Simulation summary

crystal  symmetry  case  theory  remark  result  experiment
AuCl  I41/amd  -  r²SCAN  -  unit-cell parameter a 6.910 Å; c 8.624 Å  a = 6.734, c = 8.674 Å (single crystal)
CuCd2GaTe3S  No. 8  -  HSE12s  doubtful: it includes the strain energy of another functional's geometry  formation energy referenced to the I-42m phases of CuCd2GaTe4 and CuCd2GaS4 23.49 meV/atom  -
Pb4SnS4Te  No. 160  (11-20) surface, film thickness 6.3 Å  rSCAN  doubtful: it includes the strain energy of another functional's geometry  surface energy 0.45 J/m2  -
Sr2Sb2O7  Cmcm  -  MACE-MPA-0 (machine-learned potential)  -  cell volume per atom 14.7 A^3/atom  -
Y2RhPt5  No. 55  neutral missing Pt atom (v_Pt) (site 1 of 3), 32-atom supercell, referenced to the pure elements  BLYP  doubtful: it includes the strain energy of another functional's geometry  formation enthalpy 0.94 eV  -
Pt4S2Se3Te3  No. 6  neutral Se on the Te site (Se_Te) (site 3 of 3), 24-atom supercell, referenced to the pure elements  rev-vdW-DF2  doubtful: it includes the strain energy of another functional's geometry  formation enthalpy -0.28 eV  -
Cs2Al2P2S  No. 12  (010) surface, film thickness 9.9 Å  SevenNet-l3i5 (machine-learned potential)  -  surface energy 0.33 J/m2  -
BaV2CoO8  No. 147  (10-10) surface, film thickness 13.4 Å  r2SCAN+rVV10  doubtful  electron affinity χ 6.66 eV  -
V2Ru4GaSi  No. 131  -  PBEsol  -  cell volume per atom 13.0 A^3/atom  -
HfTiV2O8  -  (100)-cut slab, roughly 10 angstroms thick, using the ordered phase's crystallographic axes, outermost oxygen atoms replaced by sulfur  r²SCAN  -  work function φ 6.47 eV  -
NbWCrN3  Cm  Al substituting for Cr, 1 in 4  HSE06  doubtful: this method may have relaxed the cell to another structure than the given one  average DOS within approximately ±0.4 eV of the Fermi level 0.101 states/eV per atom; spin polarization near EF -7.80 %; net spin magnetisation per cell 3.97 Bohr magnetons; largest single-site spin moment (m_max) 3.130 Bohr magnetons  -
In2Ga2P3As  No. 6  neutral Ga on the P site (Ga_P) (site 3 of 6), 32-atom supercell  r²SCAN  doubtful  net spin magnetisation per cell 0.148 Bohr magnetons; largest single-site spin moment (m_max) 0.018 Bohr magnetons  -
Zr4AuIn3  P4/mmm  neutral In vacancy (site 1 of 2), 32-atom cell  r²SCAN  -  average DOS within approximately ±0.4 eV of the Fermi level 0.696 states/eV per atom  -
Cu2ZnSiSe4  Pmn21  Ni substituting for Cu, 1 in 8  PBEsol  -  energy of substitution 0.63 eV  -
Ca2Cu2Ga  C2/c  (010) surface, 8.3 Å film  HSE06  -  work function φ 3.05 eV  -
Sc4IrNiCu2  No. 166  neutral Sc on the Cu site (Sc_Cu), 32-atom supercell  PBEsol  -  average DOS within approximately ±0.4 eV of the Fermi level 0.754 states/eV per atom  -